{"formula": "CsCu3S3", "sg": "Cmcm", "xc": "r²SCAN", "ΔEf [eV per atom]": -0.54}
{"formula": "orthorhombic BaSbTe₃", "sg": "P2₁2₁2₁, No. 19", "xc": "r2SCAN+rVV10", "ΔEf [eV per atom]": -0.94}
{"formula": "monoclinic Mg₂Si₅N₈", "sg": "Cc, No. 9", "xc": "HSE", "ΔEf [eV per atom]": -1.17}
{"formula": "SrMg4Sn2", "sg": "P42/mnm", "xc": "r²SCAN", "ΔEf [eV per atom]": -0.38}
{"formula": "orthorhombic SnBi₂O₅", "sg": "Pnma, No. 62", "xc": "r2SCAN+rVV10", "ΔEf [eV per atom]": -1.50}
{"formula": "LaCrOS2", "sg": "Pnma", "xc": "r²SCAN", "ΔEf [eV per atom]": -2.29}
{"formula": "cubic TiSrO₃", "xc": "r2SCAN+rVV10", "ΔEf [eV per atom]": -3.53, "expt.": "formation enthalpy = -1670.7 kJ/mol (cubic, 298 K)"}
{"formula": "orthorhombic NbTaB₂", "sg": "Amm2, No. 38", "xc": "r²SCAN", "ΔEf [eV per atom]": -0.87}
{"formula": "orthorhombic ZnMgS₂", "sg": "Pna2₁, No. 33", "xc": "r2SCAN+rVV10", "ΔEf [eV per atom]": -1.30}
{"formula": "trigonal La₄Ge₂I₃", "sg": "P-3m1, No. 164", "xc": "rev-vdW-DF2", "ΔEf [eV per atom]": -1.23}
{"formula": "Cr3Si-type AlNb₃", "xc": "r²SCAN", "ΔEf [eV per atom]": -0.23, "expt.": "formation enthalpy = -77 kJ/mol (powder, 298 K, Knudsen effusion vapour pressure)"}
{"formula": "CaAu2S2", "sg": "I41/amd", "xc": "HSE", "ΔEf [eV per atom]": -0.92}